{"formula": "hexagonal ReB2", "sg": "P63/mmc", "xc": "PBE", "modulus of rigidity [GPa]": 273, "modulus of elasticity in tension [GPa]": 646, "experiment": "shear modulus 273 GPa (hexagonal ReB2 type, 295 K, resonant ultrasound spectroscopy), Young's modulus 661 GPa (hexagonal ReB2 type, 295 K, resonant ultrasound spectroscopy)"}
{"formula": "KPbVO₄", "sg": "P2₁, #4", "case": "treated as non-magnetic", "xc": "r²SCAN", "modulus of rigidity [GPa]": 11, "modulus of elasticity in tension [GPa]": 30}
{"formula": "SrNi2Si2", "sg": "I4/mmm", "case": "no spin", "xc": "r²SCAN", "modulus of rigidity [GPa]": 50, "modulus of elasticity in tension [GPa]": 121}
{"formula": "Ti₃Pd₃Si₂P", "sg": "P6̄2m, #189", "xc": "r²SCAN", "modulus of rigidity [GPa]": 89, "modulus of elasticity in tension [GPa]": 229}
{"formula": "ThI2F2", "sg": "R-3m", "xc": "r2SCAN+rVV10", "modulus of rigidity [GPa]": 15, "modulus of elasticity in tension [GPa]": 38}
{"formula": "brannerite-type cadmium metavanadate", "sg": "C2/m, #12", "xc": "r2SCAN+rVV10", "modulus of rigidity [GPa]": 50.4}
{"formula": "K₂SO₄ (potassium sulfate)", "sg": "P3̄m1, #164", "xc": "r2SCAN+rVV10", "modulus of rigidity [GPa]": 17, "modulus of elasticity in tension [GPa]": 44, "experiment": "K2SO4 (Pnma): shear modulus 17.4 GPa, Young's modulus 44.1 GPa"}
{"formula": "RhPtAg₂Cd₄", "sg": "P4mm, #99", "xc": "r2SCAN+rVV10", "modulus of rigidity [GPa]": 34.5, "modulus of elasticity in tension [GPa]": 94.3}
{"formula": "Ti₃Os₂Ir", "sg": "P3̄m1, #164", "xc": "r²SCAN", "modulus of rigidity [GPa]": 127, "modulus of elasticity in tension [GPa]": 327}
{"formula": "RhBe3", "sg": "P63/mmc", "xc": "PBE", "modulus of rigidity [GPa]": 38, "modulus of elasticity in tension [GPa]": 107}
{"formula": "Sm₃Pt₄Al₄", "sg": "Immm, #71", "xc": "PBE", "modulus of rigidity [GPa]": 34.5, "modulus of elasticity in tension [GPa]": 94}
{"formula": "CsCl-type LuCd", "xc": "r²SCAN", "modulus of rigidity [GPa]": 34, "modulus of elasticity in tension [GPa]": 87}
{"formula": "quadruple perovskite LaCu₃Fe₄O₁₂", "xc": "r2SCAN+U", "modulus of rigidity [GPa]": 102.6, "modulus of elasticity in tension [GPa]": 264}
{"formula": "GdMgSn", "sg": "I4/mmm, #139", "xc": "r²SCAN", "modulus of rigidity [GPa]": 39, "modulus of elasticity in tension [GPa]": 97}
{"formula": "GdZr₂Ir₃Sb₃", "sg": "Imm2, #44", "xc": "r²SCAN", "modulus of rigidity [GPa]": 58, "modulus of elasticity in tension [GPa]": 154}
{"formula": "Li₃SbO₄ (lithium orthoantimonate)", "sg": "C2/m, #12", "xc": "r²SCAN", "modulus of rigidity [GPa]": 76.3, "modulus of elasticity in tension [GPa]": 180}
{"formula": "HfMoSn₄", "sg": "P4/nbm, #125", "xc": "r²SCAN", "modulus of rigidity [GPa]": 55, "modulus of elasticity in tension [GPa]": 141}
{"formula": "TiNi₄Zn₃", "sg": "Im3̄m, #229", "xc": "PBE", "modulus of rigidity [GPa]": 35.6, "modulus of elasticity in tension [GPa]": 99}
{"formula": "Nb6O12I7", "sg": "C2/m", "xc": "r2SCAN+rVV10", "modulus of rigidity [GPa]": 13, "modulus of elasticity in tension [GPa]": 32}
{"formula": "Na₂NiO₂", "sg": "Immm, #71", "xc": "r2SCAN+rVV10", "modulus of rigidity [GPa]": 30, "modulus of elasticity in tension [GPa]": 80}
{"formula": "PbO (lead(II) oxide)", "sg": "Pnma, #62", "xc": "r2SCAN+rVV10", "modulus of rigidity [GPa]": 10, "modulus of elasticity in tension [GPa]": 27}
{"formula": "CoO(OH)", "sg": "R3m", "case": "no spin", "xc": "r²SCAN", "modulus of rigidity [GPa]": 66, "modulus of elasticity in tension [GPa]": 173}
{"formula": "La₆Pt₃Cd₂As₇", "sg": "R3m, #160", "xc": "r²SCAN", "modulus of rigidity [GPa]": 40, "modulus of elasticity in tension [GPa]": 103}
{"formula": "Sc6Co2Sn", "sg": "Immm", "xc": "PBE", "modulus of rigidity [GPa]": 38, "modulus of elasticity in tension [GPa]": 98}